Ta3Te5 (tantalum telluride) (C2/m, No. 12) | r2SCAN+rVV10 | D_calc: 9.27 g/cm^3 | decomposition energy (negative if stable): 14 meV per atom | crystal binding energy relative to isolated atoms: 5.10 eV/atom | N(EF): 0.38 per eV per atom
MnTiO3 (R3c) | r2SCAN+U | atomic volume: 10.8 Å3/atom; vs observed: MnTiO3 (R-3): volume = 10.89 Å³/atom (diffraction)
La2Co3Ru intermetallic (R-3m, No. 166), spin polarisation off | r²SCAN | atomic volume: 16.5 Å3/atom
ordered CuI0.75Br0.25 (Cm, No. 8), (001) surface | r²SCAN | surface energy σ: 0.02 J m⁻²
Mo2Te3 (P21/m) | r2SCAN+rVV10 | total magnetic moment per atom: 0.00 Bohr magnetons per atom
MnZrO3 (manganese zirconium oxide) (P63cm, No. 185) | r2SCAN+U | D_calc: 5.28 g/cm^3 | decomposition energy (negative if stable): 10 meV per atom
Fr2Te (francium telluride) (Fm-3m, No. 225) | r2SCAN+rVV10 | calculated V(dE_g/dV): -0.92 eV | dE_g/dP: 78.9 meV per GPa | calculated hydrostatic deformation potential of the lowest direct gap (dE_g^dir/dlnV): -2.48 eV
β-silver vanadium trioxide (Cm, No. 8), spin polarisation off | r2SCAN+U+rVV10 | D_calc: 5.62 g/cm^3; vs observed: AgVO3 (orthorhombic): density = 5200 kg/m³
YZn2MoO6 (yttrium zinc molybdenum oxide) (Pc, No. 7) | r²SCAN | D_calc: 5.65 g/cm^3 | decomposition energy (negative if stable): 51 meV per atom | crystal binding energy relative to isolated atoms: 5.34 eV/atom | N(EF): 0.05 per eV per atom
YAu3S3 (Pccm) | r2SCAN+rVV10 | D_calc: 7.01 g/cm^3 | decomposition energy (negative if stable): 109 meV per atom | crystal binding energy relative to isolated atoms: 4.37 eV/atom
LiMnNiGe (F-43m) | r²SCAN | bulk modulus K: 117 GPa
ordered Zr0.5Ti0.5O2 (Cmcm, No. 63) | HSE | calculated minimum direct band gap: 5.04 eV; vs observed: Zr0.5Ti0.5O2 (alloy, Pbcn): band gap = 3.65 eV (diffuse reflectance at room temperature)
Ti2CrCoAs2 (titanium chromium cobalt arsenide) (P21/m, No. 11), (101) surface | r2SCAN+rVV10 | electron work function: 4.13 eV
FeMoO3 (iron molybdenum oxide) (C2/m, No. 12) | HSE | calculated minimum direct band gap: 1.06 eV | D_calc: 5.72 g/cm^3 | decomposition energy (negative if stable): 74 meV per atom
LiNbO3-type FeScO3 | HSE | average altermagnetic spin splitting (HSE06): 0.029 eV
Mg2MoCr3C2 (magnesium molybdenum chromium carbide) (P63/mmc, No. 194) | r²SCAN | ΔEf: 0.09 eV/atom